First-principles data

| Formula | Symmetry | Case | experimental value | Theory | Remark | Result |
|---|---|---|---|---|---|---|
| NbV2Se4Te2 | P3m1 | no spin | - | MS-B86bl | - | density of states within about 0.2 eV of the Fermi level 1.248 states/eV per atom |
| Zn7S2Te5 | R3m | - | - | MACE-MPA-0 (machine-learned potential) | - | volume 27.1 Å³/atom |
| γ-MnS | - | - | - | PBEsol+DMFT | not the ground state | largest lasting moment of a d shell in the paramagnet 4.459 μB; largest instantaneous moment of a d shell 4.508 μB |
| Hf3B2 | P4/mbm | - | - | PET-OMat-S (machine-learned potential) | - | elastic constant C44 114.4 GPa; Poisson's ratio (Hill average) 0.279; longitudinal speed of sound in a polycrystal 4.560 km/s; transverse speed of sound in a polycrystal 2.526 km/s; elastic Debye temperature 342.6 K |
| Mg5CrNi2O8 | P4/mmm | - | - | PBEsol+DMFT | - | largest lasting moment of a d shell in the paramagnet 3.855 μB; largest instantaneous moment of a d shell 3.921 μB |
| Zr3SSe2Te3 | P3m1 | - | - | rev-vdW-DF2 | - | volume 27.0 Å³/atom |
| URhGa5 | P4/mmm | +2.4% uniaxial strain along [100] | - | PBEsol | - | volume 17.6 Å³/atom |
| YVS4 | I4_1/a | - | - | r2SCANh | - | computed smallest direct gap 1.294 eV |
| RbK2Ag3C6 | C2/m | - | - | HSE06 | - | computed band gap 3.55 eV |
| La2MoO6 | Ccce | - | La2MoO6 (I-42m): band gap 3.65 eV (powder, absorption edge from reflection spectrum) | HSE06 | - | computed smallest direct gap 4.075 eV |
| Ba2AuP | R3m | - | - | PET-OMat-S (machine-learned potential) | - | elastic constant C44 12.15 GPa; Poisson's ratio (Hill average) 0.285; longitudinal speed of sound in a polycrystal 2.745 km/s; transverse speed of sound in a polycrystal 1.505 km/s; elastic Debye temperature 148.6 K |
| ZnAg2SiTe3S | P1 | - | - | TASK | - | hole mass (harmonic mean over directions) 0.312 m_e |
| PtCu6In | P-6m2 | at 5 GPa | - | r2SCAN | - | lattice constant a 5.255 Å; lattice constant c 4.262 Å; density 11.26 g/cm³; mean distance to the nearest neighbour 2.560 Å; shortest distance from Cu to its first shell of neighbours 2.500 Å; longest distance from Cu to its first shell of neighbours 2.754 Å |
| C49 ZrSi2 | - | - | volume 16.79 Å³/atom (diffraction) | r2SCAN | - | volume 16.8 Å³/atom |
| CrAu3 | I4/mmm | - | - | SevenNet-l3i5 (machine-learned potential) | - | shear modulus (Hill average) 17.06 GPa; Young's modulus (Hill average) 48.82 GPa; elastic constant C11 139.9 GPa; elastic constant C12 104.4 GPa; elastic constant C13 110.5 GPa; elastic constant C33 128.0 GPa |
| C4H12CuN2O4 | P2_1/c | at 1 GPa | - | rVV10 | - | largest spin moment on one atom 0.583 μB |
| ScI3 | Cmcm | - | - | r2SCAN+D3(BJ)+SOC | - | energy relative to the P63/m structure -20.06 meV/atom |
| Al2B6N5P3 | P3m1 | -1% uniaxial strain along [1-100] | - | r2SCAN | - | computed smallest direct gap 1.129 eV |
| La2PdNiPb2 | P-6m2 | - | - | PET-OMat-S (machine-learned potential) | without LO-TO splitting | top optical phonon 153 cm-1 |
| Y4Ir7Si6 | Im-3m | - | - | r2SCAN | - | bulk modulus 175 GPa |
| In2Al3As4Bi | I-4m2 | - | - | PET-MAD-S 1.6 (machine-learned potential) | - | bulk modulus 58 GPa |
| V2Mn3Al | Cmmm | - | - | PBEsol | doubtful | energy of formation -0.31 eV/atom |
| Ni2AgIr4 | Imm2 | - | - | PBEsol | - | energy of formation 0.13 eV/atom |
| InAl2Sb3 | Imm2 | +2.25% shear strain between [010] and [100] | - | PBE0@PBE | - | computed band gap 1.95 eV |
| Na2YSbO4 | P2/m | - | - | PBEsol | - | volume 13.9 Å³/atom |
| C12H16CdN2S8 | C2/m | -1.6% biaxial strain in the (010) plane | - | r2SCAN+rVV10 | - | energy relative to the unstrained cell 0.707 meV/atom; mean in-plane stress, positive in tension -0.493 GPa |
| BaLi4As2 | R-3m | on the lattice of BaLi4Sb2 | - | HSE06 | - | mean distance to the nearest neighbour 2.866 Å; mean distance from the As site to its 7 nearest neighbours 2.877 Å |
| Ti2N2S | P-3m1 | - | - | r2SCAN | - | bulk modulus 181 GPa |
| C22H10Cl4N2 | P-1 | at 1.5 GPa | C22H10Cl4N2 (P-1) at ambient pressure: volume 12.57 Å³/atom (174 K, diffraction) | rVV10 | - | volume 11.1 Å³/atom |
| Hf4Pt3Ag | Pm | - | - | rMS-RPBEl | - | energy of formation -0.88 eV/atom |
| C24H18N6 | P-1 | - | volume 10.20 Å³/atom (298 K, diffraction) | rVV10 | - | volume 9.7 Å³/atom |
| tetragonal BaMoO4 | - | - | optical gap 4.43 eV (at an unstated temperature, by optical absorption, on a single crystal) | PBEsol | - | computed smallest direct gap 4.019 eV |